Relaxed structures from a DFT study of Bi on S's site in CdS (F-43m)

They can include metastable forms and reference structures, such as a clean host or a free molecule. Learned potentials proposed many of the starting structures, and made any amorphous part.

A periodic cell (BiCd27S26, charge +4, atomic moments summing to 0.7 μB), relaxed in r2SCAN:
54
Lattice="-8.8163 0 8.8163 0 8.8163 8.8163 -8.8163 8.8163 0" pbc="T T T"
Bi -8.136 9.477 2.62
Cd -0.333 3.7 3.366
Cd -5.123 8.502 3.389
S -7.46 7.499 4.152
S -10.095 10.191 4.161
S -4.383 4.438 4.261
Cd -3.034 3.12 5.898
Cd -5.729 5.847 5.857
Cd -5.868 11.788 5.99
Cd -8.832 8.823 6.067
S -7.369 4.501 7.215
S -13.168 10.267 7.237
S -10.318 7.33 7.339
S -4.381 7.385 7.282
S -10.246 13.235 7.282
S -7.335 10.287 7.356
Cd -5.585 3.267 8.397
Cd -0.39 8.427 8.495
Cd -3.037 5.785 8.738
Cd -8.766 5.971 8.782
Cd -5.879 8.81 8.795
Cd -11.699 8.885 8.788
Cd -8.841 11.751 8.792
Cd -2.998 11.753 8.811
Cd -5.904 14.645 8.821
S -10.277 4.441 10.179
S -13.215 7.365 10.194
S -4.43 10.284 10.249
S -7.346 13.175 10.249
S -7.336 7.364 10.273
S -10.28 10.294 10.276
S -13.275 13.173 10.295
S -10.408 16.024 10.3
Cd -11.691 5.962 11.642
Cd -5.848 5.973 11.707
Cd -8.821 8.831 11.719
Cd -3.112 8.753 11.667
Cd -5.911 11.721 11.714
Cd -11.688 11.796 11.712
Cd -8.902 14.492 11.658
S -10.276 7.352 13.22
S -7.361 10.279 13.186
S -10.303 13.22 13.261
S -16.027 13.343 13.342
S -13.225 16.161 13.251
S -13.093 10.422 13.366
Cd -5.911 8.851 14.609
Cd -8.791 11.746 14.616
Cd -8.754 6.009 14.728
Cd -11.613 8.891 14.743
Cd -11.777 14.702 14.682
S -10.21 10.371 16.232
S -13.199 13.259 16.195
S -16.085 16.218 16.22
